At the CHGNet 0.3.0 (machine-learned potential) level, blue gold (AuIn2) (uniaxial strain ∥ [110]: +0.75%) shows a volume of 25.0 Å³/atom. In the lab, unstrained AuIn2 (Fm-3m) shows a volume of 22.91 Å³/atom (diffraction).
According to r2SCAN+D3(BJ), Bi1 Cs1 F6 K2 (space group R3, rhombohedral) (under an applied pressure of 6 GPa) has a computed band gap of 5.42 eV.
At the r2SCAN level, Ba2 Br6 K1 Na1 (space group R3, rhombohedral) (-1.5% biaxial strain parallel to (0001)) shows a static permittivity of 5.8.
At the PET-MAD-S 1.6 (machine-learned potential) level, Ge3P4 (space group P31c) shows a volume of 22.3 Å³/atom.